r2SCAN meta-GGA run on ordered Ga0.125Al0.875P (Pm), +1% axial strain in the [010] direction finished: volume = 20.6 Å³ per atom
r2SCAN+rVV10 run on Sb2Se2Te (R-3m) finished: volume = 28.9 Å³ per atom [experiment: Sb2Se2Te (R3m): volume = 28.79 Å³/atom (diffraction)]
DFT (PBEsol) run on InAg2 (P6_3/mmc) finished: volume = 18.4 Å³ per atom
PBE+D3(BJ) run on HfSSe (P3m1) (remark: doubtful) finished: volume = 22.9 Å³ per atom